compound  symmetry  case  measured  method  result
Fe4Y2Si3Ge  No. 38  +2.4% biaxial strain in the (001) plane  -  r2SCAN  unit cell dimension a 5.746 angstrom; b-axis length 5.743 angstrom; c 9.351 angstrom; crystal density 6.007 g/cc; mean nearest-neighbor separation 2.431 angstrom; smallest first-neighbour distance of silicon 2.258 angstrom
lutetium silver fluoride LuAgF4  No. 123  -  -  LDA  formation energy per atom -3.13 eV per atom
LaPtIn3 intermetallic  No. 107  -1% biaxial strain in the (001) plane  -  HSE06  lowest zone-centre optic mode frequency (negative when imaginary) 36.87 cm⁻¹
Sn4AsI3Br2  No. 12  -  -  GW (G₀W₀@HSE06)  calculated band gap Eg 0.97 eV
indium aluminum phosphide InAlP2  No. 31  -  -  PET-OMAD-S (machine-learned potential)  average lattice thermal conductivity at 300 K 24.96 W m-1 K-1; orientation-averaged phonon thermal conductivity at 300 K for isotopically pure material 25.03 W m-1 K-1
TiIrCoAl intermetallic  No. 216  on the lattice of HfIrCoAl  -  TPSS  magnetic moment 0.25 μB per atom
magnesium lanthanum zirconium oxide MgLa2ZrO6  No. 146  -  -  SevenNet-l3i5 (machine-learned potential)  bulk modulus B0 106 GPa
scandium indium aluminum nitride Sc2InAlN4  No. 12  -  -  GW (G₀W₀@r²SCAN)  calculated band gap Eg 2.79 eV
barium bismuth antimonide Ba2BiSb2  No. 71  -  volume 36.55 Å³/atom (293 K, diffraction)  optB88-vdW  cell volume per atom 38.7 A^3/atom
CoNi3Al8 intermetallic  No. 221  -  -  HSE06  formation energy per atom -0.38 eV per atom
AlB2-type ZrB2  No. 191  +1% biaxial strain in the (10-10) plane  unstrained ZrB2 (P6/mmm): volume 10.18 Å³/atom (diffraction)  MACE-MPA-0 (machine-learned potential)  cell volume per atom 10.6 A^3/atom
Ti3S2Se2Te2  No. 156  -  -  BEEF-vdW  density of electronic states g(E) within roughly 0.2 eV on either side of the Fermi level 0.424 states/eV per atom